{"compound": "HgMgI4", "space_group": "P-4m2", "method": "r²SCAN+rVV10", "mean electron mass [electron masses]": 0.37}
{"compound": "HfSiC2", "space_group": "P3m1", "method": "r²SCAN", "calculated smallest direct gap [eV]": 1.254}
{"compound": "ZnMg2O3", "space_group": "C2/m", "system": "+1.5% biaxial strain in the (001) plane", "method": "MACE-MPA-0 (machine-learned potential)", "volume [Å³ per atom]": 10.0}
{"compound": "BiP4TaO10", "space_group": "Pc", "method": "HSE06@PBE", "calculated smallest direct gap [eV]": 2.588}
{"compound": "KCaZrNbO6", "space_group": "F-43m", "method": "HSE06", "calculated band gap [eV]": 3.82}
{"compound": "Sn2SSe3", "space_group": "P-3m1", "system": "P-3m1 order with 12% unlike pairs", "method": "HSE06", "remark": "doubtful: it includes the strain energy of another functional's geometry", "energy relative to the P3m1 order [meV/atom]": 0.207}
{"compound": "Li2NaF3", "space_group": "I4/mmm", "system": "-2% uniaxial strain along [001]", "method": "HSE06@PBE", "calculated band gap [eV]": 9.53}
{"compound": "Sn8CoLu4", "space_group": "Pmm2", "system": "-0.5% biaxial strain in the (001) plane", "method": "r²SCAN", "volume [Å³ per atom]": 23.8}
{"compound": "NbZrHf4N6", "space_group": "P3m1", "system": "+3% biaxial strain in the (0001) plane", "method": "PBE", "volume [Å³ per atom]": 12.0}
{"compound": "RhRu5", "space_group": "C2/m", "method": "PBEsol", "density of states within about 0.2 eV of the Fermi level [states/eV per atom]": 1.033}
{"compound": "In2Si2O7", "space_group": "C2/m", "system": "+2% biaxial strain in the (001) plane", "method": "PBE", "volume [Å³ per atom]": 12.7, "experiment": "unstrained In2Si2O7 (C2/m): volume 11.89 Å³/atom (300 K, diffraction)"}
{"compound": "beta-Si3N4", "space_group": "P6_3/m", "system": "started as P63/m", "method": "AM05", "volume [Å³ per atom]": 10.5, "experiment": "volume 10.39 Å³/atom (200 K, diffraction)"}
{"compound": "open-framework Si (Si24)", "space_group": "Cmcm", "method": "r²SCAN", "volume [Å³ per atom]": 21.8, "experiment": "Si (Fd-3m): volume 20.02 Å³/atom (300 K, diffraction)"}
{"compound": "B4N3P", "space_group": "P-6m2", "method": "PBE0", "calculated smallest direct gap [eV]": 0.977}
{"compound": "Hf2BiKO6", "space_group": "Amm2", "system": "started as Cm", "method": "MACE-MPA-0 (machine-learned potential)", "energy relative to the Amm2 structure [meV/atom]": 0.00}
{"compound": "InScYN3", "space_group": "C2/m", "system": "+2.25% shear strain between [010] and [001]", "method": "PBEsol", "energy relative to the unstrained cell [meV/atom]": 2.541, "shear stress [GPa]": 2.847}